LDA gives NbSn3Se8 (#10) a density of states within about 0.4 eV of the Fermi level of 0.281 states/eV per atom. LAK predicts that Sc2S2Te (#71) (remark: doubtful: it includes the strain energy of another functional's geometry) has an energy of formation of -1.9 eV per atom. HSE12 gives TiNH (F-43m) a calculated smallest direct gap of 1.745 eV. HSE predicts that diamond-cubic Ge (Fd-3m) has a volume of 23 Å³ per atom. Experiment gives Ge (Fd-3m) a volume of 22.63 Å³/atom (diffraction). BLYP gives IrCuMg4 (#123) a density of states within about 0.2 eV of the Fermi level of 0.351 states/eV per atom. GGA-PBEsol gives SrCaSn2N4 (#99) (remark: doubtful) a hole mass (harmonic mean over directions) of 0.772 m_e. HSE gives L12 FePd3 (#221) (+4.5% biaxial strain in the (110) plane, other dimensions held) (remark: without LO-TO splitting) a top optical phonon of 199 cm⁻¹. GGA-PBEsol predicts that 4H-SiC (P63mc) (+1% biaxial strain in the (10-10) plane, other dimensions held) has an energy relative to the unstrained cell of 3.118 meV/atom and a mean in-plane stress, positive in tension of 5.570 GPa. HSE12 predicts that Ni2AuSn2 (P3m1) (at 12 GPa) has a volume of 15 Å³ per atom. HSE predicts that lutetium monosilicate (#141) (on the lattice of Sc2SiO5) has a calculated band gap of 4.8 eV. Experiment gives unstrained Lu2SiO5 (C2/c) an optical gap of 6.6 eV (8 K). GGA-PBEsol predicts that LaPtAs (I41md) has a bulk modulus of 118 GPa. HSE gives AgHg2GaS4 (I-42m) (-1% biaxial strain in the (001) plane) a strain normal to the (001) plane of 1.438 %. HSE predicts that ScIr2AuB2 (#65) has a calculated band gap of 0.0 eV. PET-OMAD-S (machine-learned potential) predicts that Cd4ZnSTe4 (#160) has a lowest optical phonon at the zone centre (negative if imaginary) of 22.07 cm⁻¹, a mean lattice thermal conductivity at 300 K of 3.344 W/(m K), a lattice thermal conductivity across the c axis at 300 K of 3.523 W/(m K) and a mean lattice thermal conductivity at 300 K with a single isotope of each element of 3.390 W/(m K). rVV10 gives Hf2ZrSnS8 (#12) a volume of 23 Å³ per atom. GGA-PBEsol predicts that BaCoIn3 (#221) has an energy of formation of -0.3 eV per atom.